crystal	space group	case	theory	remark	result	lab value
HfS<sub>2</sub> (hafnium disulphide)	-	sheet	DFT-PBEsol	-	conduction band minimum below the vacuum level 5.27 eV	-
WO<sub>2</sub> (tungsten(IV) oxide)	P6<sub>3</sub>/mmc, hexagonal	-	rev-vdW-DF2	-	lowest optical-branch frequency at the BZ center (negative for an imaginary mode) 20.40 1/cm	-
rock salt vanadium mononitride	-	-	DFT-PBE	-	C44 125.6 GPa; Poisson's ratio (Voigt–Reuss–Hill average) 0.283; longitudinal wave velocity of the polycrystalline aggregate 9.239 km/s; polycrystalline transverse sound velocity 5.083 km/s; Θ<sub>D</sub> (elastic) 819.5 K	Debye temperature = 420 K (B1, calorimetric, computed per mole of metal atoms, not per mole of all atoms, low-temperature specific heat); VN (Fm-3m): C44 = 133 GPa (film, line-focus acoustic microscopy), Poisson's ratio = 0.256 (film, VRH average of measured elastic constants)
cubic cesium trichlorostannate	Pm-3m, cubic	-	DFT-PBEsol	-	mean atomic volume 33.2 Å³ per atom	volume = 33.35 Å³/atom (diffraction)
GeN<sub>8</sub>Si<sub>5</sub>	Pm, monoclinic	-	DFT-PBEsol	-	hole effective mass (harmonic mean over directions) 1.068 m0	-
GeSiC2	P3m1	+3.6% biaxial strain in the (11-20) plane	DFT-PBEsol	-	lattice strain Δd/d<sub>0</sub> of the (11-20) planes -0.952 %	-
rock-salt KBr	Fm-3m	-	DFT-PBEsol	-	mean atomic volume 35.2 Å³ per atom	volume = 35.94 Å³/atom (diffraction)
half-Heusler BiLuNi	-	-	MACE-MPA-0+D3(BJ) (machine-learned potential)	-	mean atomic volume 21.1 Å³ per atom	-
Ca<sub>2</sub>NiO<sub>6</sub>W	Fm-3m, cubic	-	DFT-PBE	doubtful	hole effective mass (harmonic mean over directions) 0.689 m0	-
Al<sub>5</sub>As<sub>4</sub>Sb	I-4m2, tetragonal	-1% (001) biaxial strain	DFT-PBEsol	-	lowest optical-branch frequency at the BZ center (negative for an imaginary mode) 56.18 1/cm	-
Sc<sub>2</sub>O<sub>3</sub> (scandium(III) oxide)	R-3c, rhombohedral	under 2 GPa pressure	DFT-PBEsol	-	effective mass of electrons 1.58 m0	-
zabuyelite (dilithium carbonate)	C2/c, monoclinic	-1.5% (100) biaxial strain	DFT-PBEsol	doubtful	hole effective mass (harmonic mean over directions) 5.207 m0	-
SSeZr	-	sheet, lattice parameters set to PtSSe values	DFT-PBE	-	calculated direct band gap 1.183 eV	-
Ni<sub>7</sub>Pd	Pmmm, orthorhombic	-	MEAM (force field)	-	bulk modulus 187 GPa	-
HfSe<sub>4</sub>Ti	Pc, monoclinic	-	DFT-PBEsol	-	theoretical density 6.884 g/cm³; average nearest-neighbor distance 2.498 angstrom; a-axis lattice constant 6.403 angstrom; cell length b 6.037 angstrom; unit-cell parameter c 6.837 angstrom; interaxial angle β in the conventional cell 98.15 °	-
BaO<sub>6</sub>PbZr<sub>2</sub>	Amm2, orthorhombic	-1% (100) biaxial strain	GLLB-SC	doubtful	hole effective mass (harmonic mean over directions) 1.236 m0	-
B<sub>2</sub>I<sub>8</sub>Zn	P-3m1, trigonal	-	PBE+D3(BJ)	-	formation energy per atom -0.24 eV atom⁻¹	-
Al<sub>2</sub>Ga<sub>2</sub>N<sub>3</sub>Sb	P3m1, trigonal	-	DFT-PBE	-	mean atomic volume 15.4 Å³ per atom	-
C15 Mo<sub>2</sub>Zr	Fd-3m, cubic	-0.8% (001) biaxial strain	vdW-DF-cx	-	electronic density of states near the Fermi level (within about 0.2 eV) 0.546 states/eV per atom; strain energy 1.850 meV per atom; mean in-plane normal stress in the tension-positive convention -2.006 GPa	-
HfZrGe2O8	C2/m	+1.5% uniaxial strain along [010], other dimensions held	DFT-PBE	-	average nearest-neighbor distance 1.972 angstrom; minimum first-shell coordination distance d<sub>min</sub> of Hf 2.068 angstrom; longest Hf–neighbour distance in the first coordination sphere 2.116 angstrom	-
Cr<sub>2</sub>MoN<sub>4</sub>Ti	P2/m, monoclinic	-	MACE-MPA-0 (machine-learned potential)	-	formation energy per atom -0.69 eV atom⁻¹	-
HfMoN<sub>4</sub>Nb<sub>2</sub>	Cm, monoclinic	-	PET-MAD-S 1.6 (machine-learned potential)	-	formation energy per atom -1.23 eV atom⁻¹	-
Mo<sub>5</sub>N<sub>6</sub>W	C2/m, monoclinic	-	PET-OMAD-S (machine-learned potential)	-	bulk modulus 349 GPa	-
PdNiGe2	Pmc21	-0.75% uniaxial strain along [010]	DFT-PBEsol	-	mean atomic volume 14.4 Å³ per atom	-